First-principles data

Compound, Space group, Case, Functional, Remark, Theoretical band gap Eg [eV], observed
Al2BP3, I-4m2, +6.75% shear strain between [110] and [001], hybrid DFT (HSE06), -, 1.35, -
AuBe, P213, -, hybrid DFT (HSE06), -, 0.00, "band gap 0 eV (a metal, no gap)"
Ga4Te5S, Cm, -, WC, -, 0.75, -
chalcopyrite GaAgSe2, -, under an applied pressure of 6 GPa, B3PW91, -, 1.89, "GaAgSe2 (I-42d) at ambient pressure: band gap 1.76 eV (powder, room-temperature reflectance)"
V6SiAs, Pm-3, -, DFT (r2SCAN), -, 0.00, -
C5N4, R3c, at 2 GPa, HSE06+D3, -, 7.23, -
ordered Rb0.5K0.5CdP, P-3m1, -, DFT (r2SCAN), -, 0.68, -
ordered Hg0.25Zn0.75Se0.25Te0.75, R3m, -, hybrid DFT (HSE06), -, 0.72, -
ordered Sn0.2Si0.3Ge0.5, R3m, shear strain of +2.25% between the [0001] and [1-100] directions, r²SCANh, -, 0.49, -
In2ZnLaAl, I-4m2, -, hybrid DFT (HSE06), -, 0.00, -
B2NP, P-4m2, "+2.4% biaxial strain in the (110) plane, other dimensions held", HSEsol, -, 1.92, -
ordered Ga0.2Al0.8Sb0.4As0.6, R3m, -, DFT (r2SCAN), -, 0.31, -
ordered Mg0.5Hg0.25Zn0.25Te0.75S0.25, Cm, -, hybrid DFT (HSE06), -, 1.86, -
InN, P63/mmc, -, hybrid DFT (HSE06), -, 0.39, "InN (P63mc): band gap 0.7 eV (300 K, direct)"
LaSeF, P-6m2, -, r²SCAN+D3(BJ), -, 1.73, LaSeF (P4/nmm): band gap 2.2 eV
PbTiO3, P21/m, -, DFT (r2SCAN), -, 3.38, -
AlCd2AgTe4, I-42m, (001) in-plane biaxial strain of +1.5%, DD-RSH-CAM, -, 1.91, -
Cd3Sr2O5, Immm, -, HISS, doubtful, 1.52, -
KF2, I4/mmm, -, hybrid DFT (HSE06), -, 0.00, -
BiSb3S4Se2, Cm, -, HSE06+D3(BJ), -, 0.54, -
Mo2W3Ta2, R-3m, -, HISS, -, 0.00, -
AuNiMg2, Fm-3m, -, DFT (r2SCAN), -, 0.00, -
ZnCa2O3, P-3m1, -, r²SCAN+D3(BJ), -, 3.76, -
NbGaO4, F-43m, -0.75% uniaxial deformation along [110], hybrid DFT (HSE06), -, 6.57, -
Rh4Bi4Se3S, R3, +1.6% uniaxial strain along [11-20], HISS+SOC, -, 0.71, -
PbInCuTe3Se, P1, in the unit cell of CuInSnTe3Se, DFT (r2SCAN), -, 0.00, -
BiY2SbSe6, Pm, -, DD-RSH-CAM+SOC, -, 1.04, -
Cd2Pt3, C2/m, -, hybrid DFT (HSE06), -, 0.00, -
Al2B4N3P3, C222, "uniaxial strain ∥ [100]: +3%, transverse dimensions constant", TASK, -, 0.77, -
ZrLi2Cl6, R-3, -, SG4, -, 3.65, -
Ir3CoW2, R-3m, in the unit cell of Nb2CoIr3, DFT (PBEsol), -, 0.00, -
BeNaP, P-6m2, -, DFT (LDA), -, 0.52, -